Calculated properties

- Y₆Sb₃Te₂Se (space group No. 12): DFT-PBEsol computed E_gap 0.00 eV
- LaMgNi2Ga2 (space group P-3m1): BLYP computed E_gap 0.00 eV
- GaAl₃P₂As₂ (space group No. 25), at 4.5 GPa: r2SCAN50 computed E_gap 4.07 eV
- CdSiS₃ (space group No. 148), on the lattice of ZnSiS3: evGW0@r2SCAN computed E_gap 2.35 eV
- Hg₃Zn₄Se₇ (space group No. 146): DFT-HSE06 computed E_gap 1.13 eV
- rhombohedral double perovskite La₂MnNiO₆: DFT-PBEsol computed E_gap 0.47 eV [experiment: La2MnNiO6 (phase not stated): band gap = 1.08 eV (direct)]
- L12 TiAl3 (space group Pm-3m), +0.5% biaxial strain in the (001) plane: PBEsol+DMFT computed E_gap 0.00 eV [experiment: unstrained TiAl3 (phase not stated): band gap = 0 eV (metallic, no gap)]
- In₃GaAlP₅ (space group No. 8): DFT-HSE06 computed E_gap 1.98 eV
- zinc-blende beryllium sulfide (space group No. 216), +2% biaxial strain in the (110) plane: sX-LDA computed E_gap 3.46 eV [experiment: unstrained BeS (F-43m): band gap = 5.5 eV]
- GaSbTeO₆ (space group No. 149): DFT-HSE06 (remark: doubtful: two programs disagree under PBEsol) computed E_gap 2.54 eV
- BaMgCO₃F₂ (space group No. 176): DFT-PBEsol computed E_gap 5.66 eV
- Mg₂HfZrN₄ (space group No. 10): DSH computed E_gap 2.28 eV
- Li₂HfO₃ (lithium hafnate) (space group No. 65): SCAN0 computed E_gap 6.69 eV
- Cd3Hg2SeTe4 (space group R3m), -2.4% biaxial strain in the (10-10) plane, other dimensions held: optB88-vdW computed E_gap 0.00 eV
- AgGaCl₃Br (space group No. 1), -2% uniaxial strain along [100]: DFT-HSE06 computed E_gap 4.65 eV
- Cu₇Ge (space group No. 225), +2.25% shear strain between [110] and [001]: DFT-PBEsol computed E_gap 0.00 eV
- ScWN₃ (space group No. 11): B3PW91 computed E_gap 2.44 eV
- Hf2ZrPtS8 (space group C2/m): DFT-HSE06 computed E_gap 1.30 eV
- Ti₂NiSi₂ (space group No. 127): DFT-HSE06 computed E_gap 0.00 eV
- Ba₂HgO₂Cl₂ (space group No. 12): evGW@r2SCAN computed E_gap 6.27 eV
- Li₃UO₄ (space group No. 139), +3% uniaxial strain along [100], other dimensions held: DFT-PBEsol computed E_gap 0.18 eV
- GaAl2N3 (space group P-3m1): DFT-PBEsol computed E_gap 2.79 eV [experiment: GaAl2N3 (alloy, P63mc): band gap = 4.87 eV (film, optical transmittance and reflectance)]
- LaPd₂As₂ (space group No. 69): TM computed E_gap 0.00 eV [experiment: LaPd2As2 (collapsed 122 structure): band gap = 0 eV (a metal, no gap)]
- V₃Mo (space group No. 123): DFT-HSE06 computed E_gap 0.00 eV
- CrAl3 (space group I4/mmm): AM05 (remark: not the ground state) computed E_gap 0.00 eV
- Cd4Zn3S5Te2 (space group R3m): TM computed E_gap 0.00 eV
- HfGaAs (space group P4/nmm): HSE12s computed E_gap 0.00 eV
- ZnIn₃AsSe₄ (space group No. 1): DFT-r2SCAN computed E_gap 1.26 eV
- Cd₂Sn₂S₃Se (space group No. 8), on the lattice of Pb2Sn2S3Se: DFT-HSE06 computed E_gap 1.38 eV
- HgScAu₂Si₂ (space group No. 187), +1.5% biaxial strain in the (0001) plane: M06-SX computed E_gap 0.00 eV
- Na₄AuIBrCl (space group No. 10), -0.8% uniaxial strain along [001]: DFT-HSE06 computed E_gap 2.88 eV
- Hg3Zn5S5Se3 (space group P3m1), +2.4% biaxial strain in the (0001) plane: DFT-HSE06 computed E_gap 0.87 eV